At the optB86b-vdW level, lithium fluoride (LiF) shows a compressional wave velocity v$_p$ of 7.33 km s⁻¹, a S-wave velocity V$_S$ of 4.50 km s⁻¹ and a Θ$_D$ of 731 K. When it is measured, the longitudinal speed of sound is 7.32 km/s, the transverse speed of sound is 4.301 km/s (rock salt, 295 K, adiabatic, Hill average from single-crystal constants, ultrasonic pulse) and the Debye temperature is 730 K.
At the vdW-DF3-opt2 level, rocksalt europium sulfide shows a compressional wave velocity v$_p$ of 4.29 km s⁻¹, a S-wave velocity V$_S$ of 2.60 km s⁻¹ and a Θ$_D$ of 289 K. When it is measured, the Debye temperature is 276 K (NaCl type, from elastic constants).